Crystal	Symmetry	Case	Theory	Remark	Result	measured
Fe$_2$O$_6$SrTi	R32	-	PBEsol	not the ground state	ΔH$_f$ -2.03 eV atom⁻¹	-
matlockite-type BaFI	-	-	PBE	-	atomic volume 30.1 A^3/atom	volume = 28.74 Å³/atom (diffraction)
GaInNSb	Pmm2	-	PBEsol	-	density of electronic states g(E) within roughly 0.2 eV on either side of the Fermi level 0.309 states/eV per atom; average electron speed at the Fermi level 7.070 10⁵ m/s	-
SnNbS2Se2	P3m1	-	LDA	-	density of electronic states g(E) within roughly 0.2 eV on either side of the Fermi level 0.416 states/eV per atom	-
3C-carborundum	-	-	SevenNet-l3i5+D3(BJ) (machine-learned potential)	-	atomic volume 10.3 A^3/atom	volume = 10.35 Å³/atom (diffraction)
cristobalite-like boron orthophosphate	-	biaxially strained by -0.8% in the (001) plane	PBEsol	-	lattice strain perpendicular to the (001) planes 0.438 %	-
RbCd4VO7	P63mc	-	r²SCAN	-	net magnetization 0.00 μB/atom	-
Co$_5$Ge$_6$HfNi	Cmm2	-	SevenNet-l3i5 (machine-learned potential)	without LO-TO splitting	ω$_{max}$(Γ) 325 1/cm	-
GeSiTi	F222	uniaxial strain ∥ [001]: +3%	PBEsol	-	density of electronic states g(E) within roughly 0.2 eV on either side of the Fermi level 0.408 states/eV per atom	-
zinc-blende boron nitride	-	biaxially strained by +2% in the (001) plane	PBE	-	atomic volume 6.1 A^3/atom	unstrained BN (F-43m): volume = 5.91 Å³/atom (diffraction)
1T-palladium ditelluride	-	under 4 GPa pressure	LDA	-	density of electronic states g(E) within roughly 0.2 eV on either side of the Fermi level 0.478 states/eV per atom; average electron speed at the Fermi level 6.853 10⁵ m/s	-
C$_2$Ni$_3$Ru$_3$Sc$_2$	P$\bar{4}$m2	biaxially strained by +2% in the (001) plane	PBE	-	atomic volume 12.9 A^3/atom	-
CoGe$_2$Ni	Pmc2$_1$	biaxially strained by -1% in the (100) plane	PBE	-	atomic volume 13.4 A^3/atom	-
Bi$_2$Sb$_2$Se$_3$Te$_3$	Cm	-	PBE+D3(BJ)	-	ΔH$_f$ -0.23 eV atom⁻¹	-
S$_4$SeSn$_4$Te$_3$	R3m	-	PET-MAD-S 1.6 (machine-learned potential)	-	atomic volume 28.2 A^3/atom	-
GeMg$_2$N$_4$Sn	Pc	biaxially strained by -1% in the (001) plane	PET-OMat-S (machine-learned potential)	-	energy relative to the unstrained structure 1.869 meV per atom; ⟨σ$_∥$⟩ (tension positive) -2.295 GPa	-